First-principles data

When Ba5Bi3O (I4/mcm) is calculated with r2SCAN+rVV10, the magnetic moment is 0.00 μB/atom.
We ran DFT-r2SCAN on Hf4Lu2SrS12 (P-31m) and found that its magnetic moment is 0.00 μB/atom.
When DyOBr (P4/nmm) is calculated with DFT-r2SCAN (remark: 4f moments left out), the magnetic moment is 0.00 μB/atom. Experiment gives DyOBr (P4/nmm) a saturation moment per atom of 3.067 μB (tetragonal layered, DyOCl-type, single crystal, in a saturating field, 2 K, isothermal magnetisation).
We ran DFT-r2SCAN on Hg3Rh5Fe2Mn2 (Pmmm) (remark: the magnetic order is undecided) and found that its magnetic moment is 1.49 μB/atom.
When PuO6S (C2/c) is calculated with r2SCAN+rVV10 (remark: the magnetic order is undecided), the magnetic moment is 0.25 μB/atom.
We ran DFT-r2SCAN on NaFe4Ge2 (P42/mnm) (remark: the magnetic order is undecided) and found that its magnetic moment is 0.00 μB/atom.
We ran r2SCAN+rVV10 on TiAg2S3 (P31m) and found that its magnetic moment is 0.00 μB/atom.
When ZrY2N3 (I4/mmm) is calculated with DFT-r2SCAN, the magnetic moment is 0.00 μB/atom.
We ran r2SCAN+rVV10 on ScNdCs2S4 (P2/c) (remark: 4f moments left out) and found that its magnetic moment is 0.00 μB/atom.
We ran r2SCAN+rVV10 on zinc-blende GaSb (F-43m) and found that its magnetic moment is 0.00 μB/atom.
We ran DFT-PBEsol on Rh2CuTe4 (C2/m) and found that its magnetic moment is 0.00 μB/atom.
When Cu6PtO8 (Pmmm) is calculated with DFT-r2SCAN (remark: the magnetic order is undecided), the magnetic moment is 0.00 μB/atom.
We ran DFT-r2SCAN on ZnBa2S3 (Pnma) and found that its magnetic moment is 0.00 μB/atom.
When Hg3AsSCl (P3m1) is calculated with r2SCAN+rVV10, the magnetic moment is 0.00 μB/atom.
We ran r2SCAN+rVV10 on Ti5S6 (P-3m1) (remark: the magnetic order is undecided) and found that its magnetic moment is 0.00 μB/atom.
When SiC (Pmn2_1) is calculated with DFT-r2SCAN, the magnetic moment is 0.00 μB/atom.
We ran r2SCAN+rVV10 on RuRh2S4 (C2/m) and found that its magnetic moment is 0.00 μB/atom.
We ran DFT-r2SCAN on W4NaSi8N16 (P-6m2) and found that its magnetic moment is 0.00 μB/atom.
We ran r2SCAN+D4 on Ta2VO15As3 (P-1) and found that its magnetic moment is 0.00 μB/atom.
We ran DFT-r2SCAN on FeBaN2 (Cmce) and found that its magnetic moment is 0.00 μB/atom.
We ran DFT-r2SCAN on Mg2NbN3 (P21/c) and found that its magnetic moment is 0.00 μB/atom.
We ran r2SCAN+U on Nb2Ti2Cu3O12 (Pn-3) and found that its magnetic moment is 0.00 μB/atom.
We ran r2SCAN+rVV10 on CuBS2 (Pca2_1) and found that its magnetic moment is 0.00 μB/atom.
We ran r2SCAN+rVV10 on AgCa4AsSe2 (I4/mmm) and found that its magnetic moment is 0.00 μB/atom.